DFT results

We ran r2SCAN-L on LaAuGa6 (P4/mmm) and found that its cell volume per atom is 20 Å^3/atom.
We ran DFT (r2SCAN) on InPt6Sc (P4/mmm, #123) and found that its cell volume per atom is 16 Å^3/atom.
When AgAuCl6 (R-3, #148) is calculated with r2SCAN+D3(BJ)-ATM, the cell volume per atom is 24 Å^3/atom.
We ran DFT-PBEsol on GaAl2In3P6 (C2/m, #12) and found that its cell volume per atom is 18 Å^3/atom.
When GaP (F-43m) is measured, the volume is 20.24 Å³/atom (diffraction). We ran DFT-PBEsol on GaP (P42/mnm, #136) and found that its cell volume per atom is 21 Å^3/atom.
We ran N12 on SnGe6Si (P3m1) and found that its cell volume per atom is 24 Å^3/atom.
We ran PET-OMAD-S (machine-learned potential) on CuBeSb (R-3m, #166) and found that its cell volume per atom is 17 Å^3/atom.
When S (Fddd) is measured, the volume is 25.52 Å³/atom (diffraction). We ran r2SCAN+D3(BJ) on S (Cmme, #67) and found that its cell volume per atom is 24 Å^3/atom.
When CNH6F (R3m) is calculated with DFT (LDA), the cell volume per atom is 8 Å^3/atom.
When monoclinic Pt3Si is calculated with DFT (r2SCAN), the cell volume per atom is 15 Å^3/atom.
We ran N12 on CuBC4N4 (P-43m, #215) (-2.4% biaxial strain in the (111) plane) and found that its cell volume per atom is 15 Å^3/atom.
When Al2In5As7 (R3m, #160) is calculated with PET-OMat-S (machine-learned potential), the cell volume per atom is 28 Å^3/atom.
When InMn (P6/mmm, #191) is calculated with AM05, the cell volume per atom is 19 Å^3/atom.
We ran MACE-MPA-0 (machine-learned potential) on LaZr2CoIr (Cmcm) and found that its cell volume per atom is 22 Å^3/atom.
We ran r2SCAN+D3(BJ) on Pt2SnSe6 (P-3m1, #164) (at 8 GPa) and found that its cell volume per atom is 20 Å^3/atom.
We ran DFT (LDA) on Cs2H2FCl3 (Fmm2) (+1.2% uniaxial strain along [100]) and found that its cell volume per atom is 25 Å^3/atom.
When Ge3Se2Te (C2/c, #15) is calculated with DFT (r2SCAN), the cell volume per atom is 24 Å^3/atom.
We ran DFT (r2SCAN) on Pd2Au2Al (I4/mmm) and found that its cell volume per atom is 16 Å^3/atom.
When In2CuLiTe4 (I-42m, #121) is calculated with PET-OMat-S (machine-learned potential), the cell volume per atom is 32 Å^3/atom.
When InGa2P3 (I-4m2) (-3% biaxial strain in the (001) plane) is calculated with GFN1-xTB (tight binding), the cell volume per atom is 23 Å^3/atom.
When WCrF6 (R-3, #148) is calculated with DFT-PBEsol, the cell volume per atom is 13 Å^3/atom.
When ordered Cd0.5Mg0.5S (Pmn21, #31) (+2.4% uniaxial strain along [001]) is calculated with r2SCAN-L, the cell volume per atom is 24 Å^3/atom.
When Zn2Mg3Te5 (I-4m2) is calculated with DFT (r2SCAN), the cell volume per atom is 32 Å^3/atom.
We ran PET-OMat-S (machine-learned potential) on Sn2Ir2Mg (P-3m1, #164) (-1.5% biaxial strain in the (11-20) plane) and found that its cell volume per atom is 19 Å^3/atom.